Calculated properties

rock-salt YAs, -1.5% uniaxial deformation along [001] by PBE => volume 24 Å³/atom [lab value: unstrained YAs (Fm-3m): volume 24.21 Å³/atom (diffraction)]
RhAg in Cmmm, orthorhombic by PBEsol => volume 15 Å³/atom
Li2TaNbO6 in R3, rhombohedral, under biaxial strain of +3% in the (0001) plane by PBE => volume 11 Å³/atom
InAlPSb in R3m, rhombohedral by SevenNet-0 (machine-learned potential) => volume 27 Å³/atom
TaC in P6_3/mmc, hexagonal, P = 10 GPa by PET-MAD-S 1.6 (machine-learned potential) => volume 11 Å³/atom [lab value: TaC (Fm-3m) at ambient pressure: volume 11.04 Å³/atom (diffraction)]
CaTiMoO6 in P312, trigonal, +1% uniaxial deformation along [0001] by r2SCAN => volume 13 Å³/atom
Ba2BiNbO6 in Pmm2, orthorhombic by SevenNet-0 (machine-learned potential) => volume 18 Å³/atom
rutile MgF2 in P42/mnm by PBEsol => volume 11 Å³/atom [lab value: volume 10.73 Å³/atom (diffraction)]
Sn4S2SeTe in C2/m, monoclinic by PBE => volume 28 Å³/atom
BAs in P6_3/mmc, hexagonal by vdW-DF => volume 21 Å³/atom [lab value: BAs (F-43m): volume 13.63 Å³/atom (diffraction)]
hcp Ru in P63/mmc by PBE => volume 14 Å³/atom [lab value: volume 13.57 Å³/atom (diffraction)]
W2V2Ge3Si5 in Pm, monoclinic by SCAN => volume 14 Å³/atom
SiSn in Pm-3m, cubic by PBEsol => volume 21 Å³/atom
AuIn3 in P6_3/mmc, hexagonal by r2SCAN => volume 27 Å³/atom
YTaBr2Cl6 in P1, triclinic, +1% uniaxial deformation along [001] by PET-MAD-S 1.6+D3(BJ) (machine-learned potential) => volume 29 Å³/atom
tetragonal ZrO2, under biaxial strain of +1% in the (110) plane by rigid-ion Morse (force field) (remark: doubtful) => volume 11 Å³/atom [lab value: unstrained ZrO2 (P42/nmc): volume 11.13 Å³/atom (diffraction)]
TaW in Cmmm by PET-OMat-S (machine-learned potential) => volume 17 Å³/atom
Ta3VO10 in Pm, at 2.5 GPa by revPBE+D3(BJ)-ATM => volume 13 Å³/atom
SnSi2Ge3 in Imm2, -1% uniaxial strain along [010] by PBEsol => volume 23 Å³/atom
TiNbO4 in Cmmm by PBEsol => volume 11 Å³/atom
GaAlAsSb in P3m1, at 1 GPa by rSCAN => volume 25 Å³/atom
InGa2AlAs4 in P-4m2, tetragonal by GFN1-xTB (tight binding) => volume 24 Å³/atom
CsHgAs3O6 in R3, rhombohedral by PET-OMat-S (machine-learned potential) => volume 22 Å³/atom
vacancy-ordered double perovskite Rb2TiCl6 in Fm-3m by PBEsol => volume 27 Å³/atom [lab value: volume 27.13 Å³/atom (diffraction)]